First-principles data

r2SCAN predicts that NaCaScO3 (C2/m) has a volume per atom of 12 Å³/atom.

rev-vdW-DF2 gives PtTeCl2 (C2/m) a volume per atom of 28 Å³/atom.

HSE06 predicts that Li5AlS4 (Pm) has a volume per atom of 17 Å³/atom.

As measured, MoSCl3 (C2/c) has a volume of 23.46 Å³/atom (293 K, diffraction). r2SCAN+U+rVV10 predicts that MoSCl3 (C2/c) has a volume per atom of 24 Å³/atom.

r2SCAN+rVV10 gives Ba2LaInSe5 (Cmc21) a volume per atom of 31 Å³/atom.

r2SCAN+rVV10 gives BaReO3Cl3 (P21) a volume per atom of 22 Å³/atom.

HSE06 gives BaLaMgTaO6 (F-43m) a volume per atom of 13 Å³/atom.

HSE06 predicts that NaSr2GdTe4 (I4/mmm) has a volume per atom of 35 Å³/atom.